Simulation summary

r2SCAN+rVV10 run on MgB₂O₄ (space group Pbcn), (010) face finished: surface energy = 0.85 J m-2
DFT (r2SCAN) run on VB₃ (space group C2/m) finished: E_f = -0.55 eV atom⁻¹
DFT (r2SCAN) run on tetragonal VLaO₄ (space group I4₁/amd) finished: phononic thermal conductivity κph parallel to the crystallographic a axis at 600 K from the BTE at the r2SCAN level = 3.53 W/(m·K), b-axis lattice thermal conductivity at 600 K from the Boltzmann transport equation with r2SCAN = 3.53 W/(m·K), lattice thermal conductivity κL in the c direction at 600 K from the phonon BTE with the r2SCAN functional = 5.01 W/(m·K), MFP below which phonons contribute 50% of κ_lat at 600 K (r²SCAN, BTE) = 15.5 nm, directionally averaged lattice thermal conductivity κl at 600 K for a monoisotopic composition (Peierls–Boltzmann equation, r2SCAN) = 4.03 W/(m·K), r2SCAN BTE 4ph share of heat-carrying phonon scattering at T = 600 K = 14.0 %
DFT (r2SCAN) run on NiTa₃Ti₄ (space group Im3̄m) finished: E_f = 0.06 eV atom⁻¹
DFT (r2SCAN) run on CdMg₄S₅ (space group I4̄m2) finished: cell volume per atom = 23.2 Å³ per atom
DFT (r2SCAN) run on Au₆Ca₂Si₃ (space group R3̄c), (112̄6) face finished: work function Φ = 4.16 eV
DFT (r2SCAN) run on chalcopyrite ZnSiAs2 (space group I-42d) finished: phononic thermal conductivity κph parallel to the crystallographic a axis at 300 K from the BTE at the r2SCAN level = 22.56 W/(m·K), b-axis lattice thermal conductivity at 300 K from the Boltzmann transport equation with r2SCAN = 22.56 W/(m·K), lattice thermal conductivity κL in the c direction at 300 K from the phonon BTE with the r2SCAN functional = 20.80 W/(m·K), MFP below which phonons contribute 50% of κ_lat at 300 K (r²SCAN, BTE) = 254.0 nm, directionally averaged lattice thermal conductivity κl at 300 K for a monoisotopic composition (Peierls–Boltzmann equation, r2SCAN) = 22.85 W/(m·K), four-phonon contribution to the total scattering rate of heat-carrying phonons at 300 K (r2SCAN) = 9.5 % [experiment: thermal conductivity = 0.14 W/(cm K), or 14 W/(m K) (300 K), thermal conductivity = 14 W/(m K) (300 K)]
DFT (LDA) run on epsilon-FeSi (space group P2₁3) finished: cell volume per atom = 10.4 Å³ per atom